With HSE06, we obtain for Cs2LiAgThO4 in Cm a mean distance from the Cs site to its first shell of neighbours of 2.909 Å. Calculations on TaPtCoAl in P4mm, #99 with PBEsol+DMFT yield a largest lasting moment of a d shell in the paramagnet of 0.246 μB, a largest instantaneous moment of a d shell of 1.401 μB and a mass enhancement of the quasiparticles of 1.303. With SCAN+rVV10, we obtain for IrAg₂In₃ in P2/m, #10 a formation energy of 0.09 eV per atom. Calculations on w-BN in P63mc (-0.5% biaxial strain in the (11-20) plane) with revM11 yield a calculated band gap of 11.92 eV. Experimentally, unstrained BN (phase not stated) has a band gap of 6.4 eV (300 K, indirect). With r2SCAN, we obtain for Ca2Pd4SiGeSb2 in Amm2 (on the lattice of Ca2Pd4SiGeAs2) a density of states within about 0.2 eV of the Fermi level of 0.387 states/eV per atom. With Stillinger-Weber (force field), we obtain for Zn₄SSe₂Te in P3m1, #156 an elastic constant C44 of 27.76 GPa, a Poisson's ratio (Hill average) of 0.321, a longitudinal speed of sound in a polycrystal of 5.069 km/s, a transverse speed of sound in a polycrystal of 2.604 km/s and an elastic Debye temperature of 302.4 K. With PBEsol, we obtain for Zn₄OTe₃ in P4̄3m, #215 (-1.5% (001) biaxial strain) a volume of 22.7 Å³ per atom. Calculations on LiCd₂InTeSe₃ in Cm, #8 with r2SCAN yield a volume of 29.1 Å³ per atom. Calculations on AgLu2AsSe2 in I-4m2 (on the lattice of AgIn2AsSe2) with r2SCAN (remark: without LO-TO splitting) yield a highest zone-center phonon frequency of 223 cm⁻¹. With PBEsol, we obtain for hexagonal zinc sulfide (+1% (101̄0) biaxial strain) (remark: without LO-TO splitting) a highest zone-center phonon frequency of 329 cm⁻¹. In the lab, unstrained ZnS (F-43m) shows a highest zone-centre phonon of 277 cm⁻¹ (Raman scattering at room temperature). With PBEsol, we obtain for CdSiF₆ in Fm3̄m, #225 (at 16 GPa) a calculated smallest direct gap of 6.302 eV. Calculations on Sr3CaF8 in I4/mmm with HSE06 yield a calculated band gap of 8.99 eV. Calculations on titanium monotelluride (TiTe) in P6̄m2, #187 with r2SCAN (remark: without LO-TO splitting) yield a highest zone-center phonon frequency of 245 cm⁻¹. Calculations on Zr₄AlB₇ in P6̄m2, #187 with PET-OMAD-S (machine-learned potential) yield a formation energy of -0.85 eV per atom. Calculations on Zr₂TiRh₉ in P3̄m1, #164 with PET-OMAD-S (machine-learned potential) yield a formation energy of -0.68 eV per atom. Calculations on Cu₂Ga₂Se₃Te in C2, #5 with PET-MAD-S 1.6+D3(BJ) (machine-learned potential) yield a lowest optical phonon at the zone centre (negative if imaginary) of 53.45 cm⁻¹. Calculations on Na₂TlBiI₆ in R3, #146 with r2SCAN yield a static dielectric constant of 12.6. With r2SCAN, we obtain for CsMg₂Cd₂Bi₃ in P4mm, #99 a formation energy of -0.35 eV per atom. With PBEsol, we obtain for VPdGa₂ in P4/mmm, #123 (lattice fixed to that of VNiGa₂) a calculated band gap of 0.00 eV. With PBEsol, we obtain for Ta₅Cu in C2/m, #12 an elastic Debye temperature of 263.0 K. With r2SCAN, we obtain for Sr₂TiGeO₆ in Fm3̄m, #225 a lowest optical phonon at the zone centre (negative if imaginary) of 81.68 cm⁻¹, a mean lattice thermal conductivity at 300 K of 9.647 W/(m K) and a mean lattice thermal conductivity at 300 K with a single isotope of each element of 9.721 W/(m K). With HSE06, we obtain for FeRhCoSi in F4̄3m, #216 (uniaxial [001] strain of +1%) a calculated band gap of 0.00 eV. Calculations on Bi4Se2S in R-3m (at 4.5 GPa) with r2SCAN+D3(BJ) yield a change in volume of -8.961 %. Calculations on NiAgBi₄ in P4/mmm, #123 with r2SCAN+rVV10 yield a calculated band gap of 0.00 eV. Calculations on BaLa₂HfO₆ in R3, #146 with MACE-MPA-0 (machine-learned potential) yield a formation energy of -3.46 eV per atom. With PBEsol+DMFT, we obtain for Ta2CrIr in P4/mmm a largest lasting moment of a d shell in the paramagnet of 0.091 μB, a largest instantaneous moment of a d shell of 1.738 μB and a mass enhancement of the quasiparticles of 1.030. Calculations on Ba₂MgSeO₆ in Fm3̄m, #225 with GAM yield a lowest optical phonon at the zone centre (negative if imaginary) of 133.8 cm⁻¹. With LDA, we obtain for LaNaOSe in P4/nmm, #129 a mean electron effective mass of 0.28 electron masses. With r2SCAN, we obtain for Ba₅Ta₄O₁₅ in P3̄m1, #164 ((0001) biaxial strain, ε∥ = +3%, ε⊥ = 0) an energy relative to the unstrained cell of 25.04 meV/atom and a mean in-plane stress, positive in tension of 8.606 GPa. With PBEsol, we obtain for InGa₂Al₃N₆ in P3m1, #156 a volume of 11.6 Å³ per atom. With HSE06, we obtain for CrPdNi₄ in F4̄3m, #216 (lattice fixed to that of WPdNi₄) (remark: without LO-TO splitting) a highest zone-center phonon frequency of 439 cm⁻¹. Calculations on GaAlPSb in Pmm2, #25 with TM yield a formation energy of -0.18 eV per atom.